trigonal Cu1 S1 Se1 Y1 in P3m1, no. 156 | GGA-PBEsol | atomic volume 21.1 Å3/atom
rhombohedral Al3 In1 P1 Sb3 in R3m, no. 160 | LDA | atomic volume 27.4 Å3/atom
tetragonal Ga1 Ge1 Na1 Se4 in I-4, no. 82 | LDA | atomic volume 26.0 Å3/atom
KNa5H4F2 in Cmmm | MS0 | atomic volume 14.6 Å3/atom
Sb2SO6 in C2/c, -1.5% biaxial strain in the (010) plane | PET-MAD-S 1.6 (machine-learned potential) | atomic volume 14.0 Å3/atom
orthorhombic Cl1 F1 H1 Na1 in Pmn2_1, no. 31 | r²SCAN | atomic volume 15.9 Å3/atom
Mg2SnS3 in P-3m1 | PET-OMAD-S (machine-learned potential) | atomic volume 19.5 Å3/atom
tetragonal Br4 In1 K3 in I4/mmm, no. 139, +1.2% (001) biaxial strain | r²SCAN | atomic volume 36.9 Å3/atom
RbCN in Pmmn | r2SCAN0 | atomic volume 26.1 Å3/atom
CaMg5P4 in P-3m1 | mBEEF | atomic volume 20.3 Å3/atom
trigonal Cd1 Cl6 Rb1 Tl1 in P312, no. 149 | r²SCAN | atomic volume 32.4 Å3/atom
HfAuCu4 in F-43m, at 8 GPa | r2SCAN+SOC | atomic volume 13.0 Å3/atom
K2OsO2BrCl3 in Fmm2 | GGA-PBEsol | atomic volume 24.2 Å3/atom
cubic Al1 Ir2 Nb1 in Fm-3m, no. 225 | vdW-DF3-opt1 | atomic volume 15.2 Å3/atom
epsilon-indium monoselenide, under uniaxial strain of +0.8% in the [0001] direction | LDA | atomic volume 27.7 Å3/atom
YAuS2 in P2/m | PET-OMAD-S (machine-learned potential) | atomic volume 22.5 Å3/atom
alpha-Bi2SeO5 in Aem2 | r2SCAN+D3(BJ)-ATM | atomic volume 15.9 Å3/atom; vs expt.: volume = 15.91 Å³/atom (293 K, diffraction)
Sc2CS in P63/mmc | PET-MAD-S 1.6 (machine-learned potential) | atomic volume 15.4 Å3/atom
CuSnAsSe in R3m | SevenNet-l3i5 (machine-learned potential) | atomic volume 25.1 Å3/atom
monoclinic Au1 Cu2 Pt2 in C2/m, no. 12 | PET-OMat-S (machine-learned potential) | atomic volume 14.7 Å3/atom
HfTiSi in P4/nmm, +0.8% uniaxial strain along [110] | GGA-PBEsol | atomic volume 16.8 Å3/atom
Ti4S5Se3 in Pm | rVV10 | atomic volume 20.8 Å3/atom
SbPSe in Immm | r²SCAN | atomic volume 23.8 Å3/atom
cubic Cu1 Pd1 Ti1 Y1 in F-43m, no. 216 | optB88-vdW | atomic volume 18.3 Å3/atom